monoclinic lanthanum orthoniobate; DFT-r2SCAN; lattice constant a: 7.390 Å; lattice constant b: 11.56 Å; lattice constant c: 5.235 Å [observed: a = 7.358, b = 11.538, c = 5.213 Å (single crystal, single-crystal X-ray diffraction, on the paper's own axes)]
IrCo2Ni3Si6 [Pmm2]; DFT-r2SCAN; lattice constant a: 2.857 Å; lattice constant b: 3.393 Å; lattice constant c: 14.35 Å
CaH2PbO2Br2 [Cm]; DFT-r2SCAN; lattice constant a: 11.49 Å; lattice constant b: 3.938 Å; lattice constant c: 7.366 Å; density: 4.986 g/cm³; mean distance to the nearest neighbour: 1.771 Å; β of the conventional cell: 118.2 °
SnZnSr [P6_3/mmc, No. 194], substitutional magnesium impurity at the zinc site, 1 in every 8 substituted; DFT-r2SCAN; lattice constant a: 4.647 Å; lattice constant c: 9.169 Å; mean distance from the doped site to its 3 nearest neighbours: 2.741 Å; change in volume per atom: 1.302 %
LiN3 [R-3m], C substituting for N (1-fold site), 1 in 24; DFT-r2SCAN; lattice constant a: 3.218 Å; lattice constant c: 14.44 Å; mean distance from the doped site to its nearest neighbour: 1.211 Å; change in volume per atom: -0.019 %
Ni3Co5B4 [Amm2, No. 38]; DFT-PBEsol; lattice constant a: 6.920 Å; lattice constant b: 4.167 Å; lattice constant c: 6.989 Å; density: 8.470 g/cm³; mean distance to the nearest neighbour: 2.078 Å; mean distance from Co to its 15 nearest neighbours: 2.432 Å
Ga4Al2N5P [R3], As substituting for N (site 3 of 3), 1 in 10; DFT-r2SCAN; lattice constant a: 5.776 Å; lattice constant c: 16.33 Å; mean distance from the doped site to its 4 nearest neighbours: 2.314 Å; change in volume per atom: 6.339 %
4H(b)-tantalum(IV) selenide, substitutional indium impurity at the tantalum site (site 1 of 2), 1 in every 16 substituted; r2SCAN+D3(BJ); lattice constant a: 3.497 Å; lattice constant c: 25.14 Å; mean distance from the doped site to its 6 nearest neighbours: 2.667 Å; change in volume per atom: 1.456 %
Fe2U3Si7 [P2/m, No. 10], substitutional niobium impurity at the uranium site (next to 2 Fe and 12 Si), 1 in every 6 substituted; DFT-PBEsol; lattice constant a: 3.961 Å; lattice constant b: 3.930 Å; lattice constant c: 12.01 Å; mean distance from the doped site to its 14 nearest neighbours: 2.851 Å; change in volume per atom: -1.920 %
ordered Sr0.75Ca0.25S [Cmmm, No. 65]; DFT-HSE06; lattice constant a: 8.423 Å; lattice constant b: 11.91 Å; lattice constant c: 4.211 Å
Ag6Al, (101) film, about 9 Å thick ({771} on the underlying cubic axes); DFT-PBEsol; lattice constant a: 2.918 Å; lattice constant b: 27.18 Å; mean distance to the nearest neighbour: 2.720 Å; height between the outermost atoms: 7.978 Å
Pd5Sn7 [I4mm]; DFT-r2SCAN; lattice constant a: 8.745 Å; lattice constant c: 6.616 Å